Dy4Ni2InGe4 (C2/m): theory against experiment

Volume. Experiment gives 19.69 Å³/atom (293 K, diffraction). Calculations give 19.62 Å³/atom with r2SCAN meta-GGA and 19.98 Å³/atom with DFT (PBE).